Task: estimate the DFT-r2SCAN result for Ag1 Ba1 Ga6 (P4/mmm).
Answer: average volume per atom 21.0 Å3/atom

Task: estimate the DFT-PBEsol result for fluorite CeO2 (+0.8% [110] uniaxial strain).
Answer: average volume per atom 13.1 Å3/atom
Experimentally, unstrained CeO2 (Fm-3m) has a volume of 13.18 Å³/atom (298 K, diffraction).